DFT results

compound	symmetry	system	method	ΔHf [eV atom⁻¹]	experiment
WVN3	P21/c	-	r2SCAN meta-GGA	-0.76	-
PtGaTe3	R-3	no spin	r2SCAN+rVV10	-0.33	-
boron carbide	Cc	-	r2SCAN meta-GGA	-0.12	B4C (R-3m): formation enthalpy -71.1 kJ/mol (298.15 K)
CdBr3Cl2	P-1	-	r2SCAN+rVV10	-0.64	-
WSnO5	P-1	-	r2SCAN+rVV10	-2.13	-
Cu3NiO5	P-1	-	r2SCAN+U	-0.83	-
V2NbO6	P1	-	r2SCAN+U	-2.64	-
Sc2PtS4	P-1	-	r2SCAN+rVV10	-1.68	-
MgCdSi	P6/mmm	-	r2SCAN meta-GGA	0.20	-
TaZr4B2	Pm	-	r2SCAN meta-GGA	-0.45	-
W2ZnBaTe6	P-1	-	r2SCAN meta-GGA	-0.55	-
Cs3NaAu2Bi2	C2/m	-	HSEsol	-0.45	-
Cu2PSe4F	P-1	-	r2SCAN+rVV10	-0.54	-
MoTaHfSe6	C2	-	r2SCAN+rVV10	-1.06	-
Ti2SrBa2S6	I4/mmm	-	HSE06 hybrid DFT	-1.97	-
Fe3O4	P41	-	r2SCAN+U	-1.66	Fe3O4 (Fd-3m): formation enthalpy -1.66 eV/atom (298 K, thermochemical tables)
Ag4MoO4	P2/c	no spin	r2SCAN meta-GGA	-1.00	-
SrGePN3	P21	-	r2SCAN meta-GGA	-0.74	-
Cr3Ti3Ge2Si	P-62m	-	r2SCAN meta-GGA	-0.50	-
CoRb3O2	Pnma	-	r2SCAN meta-GGA	-1.16	-
AuMgCuO2	Cccm	-	r2SCAN meta-GGA	-1.20	-
AgNi4O5	C2/m	-	r2SCAN+U	-1.01	-
SnCuRu2	P63/mmc	-	r2SCAN meta-GGA	0.24	-
Li2PoS3	C2/c	-	r2SCANh	-0.83	-